First-principles data

Task: estimate the PBEsol result for hexagonal ErNi₆Si₄Y (space group P6/mmm) (remark: not the ground state).
Answer: total magnetic moment per atom 0.23 Bohr magnetons per atom

Q: What does PBEsol give for monoclinic Co₃Cu₃Ta₂(010) (space group Cm) (film thickness 7.2 Å)?
A: The total magnetic moment per atom is 0.13 Bohr magnetons per atom.

Task: estimate the r2SCAN result for monoclinic Ca₂CoMgRh (space group C2/c).
Answer: total magnetic moment per atom 0.28 Bohr magnetons per atom

Q: What does r2SCAN give for tetragonal NiV(001) (space group P4/nmm) (film thickness 10.8 Å)?
A: The total magnetic moment per atom is 0.53 Bohr magnetons per atom.

Task: estimate the HSE12 result for the (110) surface of Cu3GeO4 (space group Pmn21) (8.3 Å film).
Answer: total magnetic moment per atom 0.12 Bohr magnetons per atom

Task: estimate the HSE06 result for the (100) surface of Y2Co2Ga (space group Cmmm) (7.4 Å film).
Answer: total magnetic moment per atom 0.41 Bohr magnetons per atom

Task: estimate the HSE06 result for triclinic Cl₆HgK₂Mn(110) (space group P1̄) (film thickness 7.2 Å) (remark: not the ground state).
Answer: total magnetic moment per atom 0.50 Bohr magnetons per atom

Q: What does HISS give for tetragonal Co₃MoNi₄(100) (space group I4/mmm) (film thickness 5.2 Å)?
A: The total magnetic moment per atom is 1.27 Bohr magnetons per atom.

Q: What does HISS give for a film, in (110) orientation, of Pt₂RhTi₃ (film thickness ca. 8 Å, Miller indices {110} in the underlying tetragonal lattice, Pd substitution at the outermost Pt positions) (remark: doubtful)?
A: The total magnetic moment per atom is 0.63 Bohr magnetons per atom.

Q: What does WC give for the (001) surface of LuVO3 (space group Pnma) (5.1 Å film)?
A: The total magnetic moment per atom is 0.40 Bohr magnetons per atom.

Q: What does HLE17 give for monoclinic Fe₃MnNi₂Pt₆ (space group C2/m) (remark: not the ground state)?
A: The total magnetic moment per atom is 1.43 Bohr magnetons per atom.

Q: What does HSE06 give for trigonal CoCu₂Ni₃(0001) (space group P3̄m1) (film thickness 18.2 Å)?
A: The total magnetic moment per atom is 0.68 Bohr magnetons per atom.

Q: What does r2SCAN+rVV10 give for a two-dimensional crystal of trigonal MnS₂O₆F₂ (manganese(II) fluorosulfate) (space group P3̄) (2 ML)?
A: The total magnetic moment per atom is 0.45 Bohr magnetons per atom.

Q: What does PBEsol+SOC give for tetragonal CoMnZn₂ (space group I4/mmm)?
A: The total magnetic moment per atom is 1.14 Bohr magnetons per atom.

Task: estimate the r2SCAN result for tetragonal Co₂PtW(100) (space group I4̄m2) (film thickness 9.1 Å).
Answer: total magnetic moment per atom 0.73 Bohr magnetons per atom

Task: estimate the PBEsol result for the (100) surface of DyFe4Si2 (space group P42/mnm) (10.4 Å film).
Answer: total magnetic moment per atom 1.32 Bohr magnetons per atom

Task: estimate the HISS result for tetragonal CrRh(110) (space group P4/mmm) (film thickness 9.2 Å).
Answer: total magnetic moment per atom 1.85 Bohr magnetons per atom

Q: What does r2SCAN give for a film, in (112̄0) orientation, of GaO₂V (≈8-Å-thick layer with the outermost Ga substituted by In, indices in the ordered crystal's lattice basis) (remark: doubtful)?
A: The total magnetic moment per atom is 0.11 Bohr magnetons per atom.

Task: estimate the optPBE-vdW result for orthorhombic Ge₂NiPr (space group Cmcm).
Answer: total magnetic moment per atom 0.54 Bohr magnetons per atom
When it is measured, the saturation moment per atom is 0.6375 μB (along b, 5 K, SQUID magnetometry at 5 T along the easy b axis).

Q: What does LDA give for trigonal Fe₂MnNi(112̄0) (space group P3m1) (film thickness 4.9 Å)?
A: The total magnetic moment per atom is 2.48 Bohr magnetons per atom.

Q: What does r2SCAN give for UCoP2 (space group P4/nmm)?
A: The total magnetic moment per atom is 0.65 Bohr magnetons per atom.

Task: estimate the WC result for tetragonal Co₂ScSn (space group P4/mmm).
Answer: total magnetic moment per atom 0.22 Bohr magnetons per atom
In the lab, Co2ScSn (Fm-3m) shows a saturation moment per atom of 0.255 μB (at 4.2 or 5 K).

Task: estimate the r2SCAN result for orthorhombic Co₃Si(010) (space group Cmcm) (film thickness 11.0 Å).
Answer: total magnetic moment per atom 0.98 Bohr magnetons per atom

Task: estimate the PBEsol result for orthorhombic CrHfSi(010) (space group Pnma) (film thickness 5.1 Å) (remark: doubtful).
Answer: total magnetic moment per atom 0.47 Bohr magnetons per atom

Q: What does PBEsol give for the (100) surface of KMnSb (space group P4/nmm) (9.1 Å film) (remark: not the ground state)?
A: The total magnetic moment per atom is 1.26 Bohr magnetons per atom.

Task: estimate the PBEsol result for tetragonal Fe₃Mn(110) (space group P4/mmm) (film thickness 7.8 Å).
Answer: total magnetic moment per atom 2.00 Bohr magnetons per atom

Q: What does BLYP give for the (100) surface of Fe3Co2Pt4 (space group C2/m) (7.9 Å film)?
A: The total magnetic moment per atom is 1.55 Bohr magnetons per atom.

Task: estimate the GAM result for the (100) surface of H2V2O5 (space group C2/m) (11.9 Å film).
Answer: total magnetic moment per atom 0.22 Bohr magnetons per atom

Task: estimate the r2SCAN result for trigonal CuF₆MgNa(112̄0) (space group P312) (film thickness 7.7 Å) (remark: doubtful: the run may have ended in a false, metastable or unconverged electronic or spin state).
Answer: total magnetic moment per atom 0.07 Bohr magnetons per atom

Task: estimate the rVV10 result for monoclinic Mn₂NiRhSe₈ (space group C2/m) (remark: not the ground state).
Answer: total magnetic moment per atom 0.45 Bohr magnetons per atom

Q: What does vdW-DF2 give for the (10-11) surface of hcp Ni (space group P63/mmc) (3.7 Å film)?
A: The total magnetic moment per atom is 0.72 Bohr magnetons per atom.

Task: estimate the r2SCAN result for rhombohedral F₆MnNi(112̄0) (space group R3̄) (film thickness 12.4 Å).
Answer: total magnetic moment per atom 0.62 Bohr magnetons per atom